| compound | symmetry | system | functional | remark | result | observed |
|---|---|---|---|---|---|---|
| trigonal SnSi₇C₈ | P3m1 | - | PBE | - | lattice constant a 3.156 Å; lattice constant c 20.75 Å; density 3.818 g/cm³; mean distance to the nearest neighbour 1.905 Å; shortest distance from C to its first shell of neighbours 1.849 Å; longest distance from C to its first shell of neighbours 2.054 Å | - |
| tetragonal CdTl₂GeTe₄ | I-42m | -2% uniaxial strain along [001] | PBE | - | volume 33.7 Å³/atom | unstrained CdTl2GeTe4 (I-42m): volume = 31.08 Å³/atom (175 K, diffraction) |
| Sb | R-3m | started as P21/m | PBE | doubtful: it includes the strain energy of another functional's geometry | energy relative to the Pm-3m structure 9.45 meV/atom | - |
| cubic SnSrO₃ | Pm-3m | at 8 GPa | r²SCAN+SOC | doubtful | hole mass (harmonic mean over directions) 0.988 m_e | - |
| trigonal NbTaC₂ | P-3m1 | - | PET-MAD-S 1.6 (machine-learned potential) | - | shear modulus (Hill average) 129.2 GPa; Young's modulus (Hill average) 328.6 GPa; highest zone-centre vibration of the computed cell 616.0 cm⁻¹; energy relative to the P3m1 order 4.745 meV/atom; Poisson's ratio (Hill average) 0.272; longitudinal speed of sound in a polycrystal 6.117 km/s | - |
| orthorhombic GaSc₂N₃ | Immm | - | PBEsol | doubtful: it includes the strain energy of another functional's geometry | energy of formation -1.39 eV/atom | - |
| tetragonal Al₁₂Hf₃Sc | P4mm | - | PBE | - | lattice constant a 4.010 Å; lattice constant c 17.18 Å; density 5.433 g/cm³; mean distance to the nearest neighbour 2.837 Å; shortest distance from Sc to its first shell of neighbours 2.837 Å; longest distance from Sc to its first shell of neighbours 3.016 Å | - |
| monoclinic Ta₂LaLuO₈ | P2 | - | PBEsol | - | mean electron mass 1.77 m_e | - |